* orthorhombic YSiB (space group Imma, orthorhombic): r²SCAN calculated band-gap energy 0.00 eV
* NiMnO2 (space group R-3m): r2SCAN+U largest atom-resolved magnetic moment 4.20 μB, magnetization 0.00 T, magnetic energy difference ΔE = E_other − E_FM (lowest-energy other order) -93 meV per magnetic atom
* Y6Se5 (space group C2/m): r²SCAN calculated density 5.55 g/cc, E_compound − E_competing phases 12 meV/atom, cohesive energy E_c 5.21 eV per atom, Fermi-level density of states 0.52 per eV per atom
* tetragonal Sr2Pd2Pt2P3 (space group I-4m2, tetragonal): r²SCAN calculated density 8.50 g/cc, E_compound − E_competing phases -4 meV/atom, cohesive energy E_c 4.74 eV per atom, Fermi-level density of states 0.33 per eV per atom
* cubic CaZnSn (space group F-43m, cubic): HSE mean atomic volume 27.4 A^3/atom [measured: CaZnSn (P63mc): volume = 23.86 Å³/atom (diffraction)]
* orthorhombic LiBiS2 (space group Pnma, orthorhombic): r²SCAN magnetization M 0.00 μB per atom
* tetragonal PdAu (space group I41/amd, tetragonal): r²SCAN mean atomic volume 16.2 A^3/atom
* KPd3Si2 (space group Imma): r²SCAN mean atomic volume 17.5 A^3/atom